Calculated properties

We ran GGA-PBEsol on the Mn-Pd-Cu compound MnPd4Cu4 [I4/mmm, tetragonal] and found that its mean atomic volume is 13 Å3/atom. We ran GGA-PBEsol on Pd14BiPbAs4 (palladium bismuth lead arsenide) [Cmmm, orthorhombic] and found that its mean atomic volume is 17 Å3/atom. We ran HSE on barium indate (Ba2In2O5) [C2/m, monoclinic] and found that its mean atomic volume is 17 Å3/atom. When Ba2In2O5 (Ima2) is measured, the volume is 16.97 Å³/atom (diffraction). We ran PET-OMAD-S (machine-learned potential) on LaAu2Ag2 [I4/mmm] and found that its mean atomic volume is 21 Å3/atom. We ran PET-OMat-S (machine-learned potential) on Rh3Cu4 [I4/mmm] and found that its mean atomic volume is 13 Å3/atom. We ran r²SCAN on chromium tetraphosphide (CrP4) [C2/c, monoclinic] and found that its mean atomic volume is 15 Å3/atom. We ran GGA-PBEsol on antiperovskite Ca3SnO and found that its mean atomic volume is 22 Å3/atom. Experiment gives it a volume of 22.59 Å³/atom (diffraction). When LuScO2 (lutetium scandium oxide) [R-3m, rhombohedral] is calculated with r²SCAN, the mean atomic volume is 16 Å3/atom. We ran GGA-PBEsol on MgZnAg4Si2S8 [Amm2, orthorhombic] and found that its mean atomic volume is 21 Å3/atom. We ran MACE-MPA-0 (machine-learned potential) on Na4UO5 (sodium uranium oxide) [I4/m, tetragonal] and found that its mean atomic volume is 14 Å3/atom. When Ta3MoSi2 (tantalum molybdenum silicide) [Fmm2, orthorhombic] is calculated with GGA-PBEsol, the mean atomic volume is 15 Å3/atom. When VAs4 (vanadium arsenide) [C2/c, monoclinic] is calculated with SevenNet-0 (machine-learned potential), the mean atomic volume is 20 Å3/atom.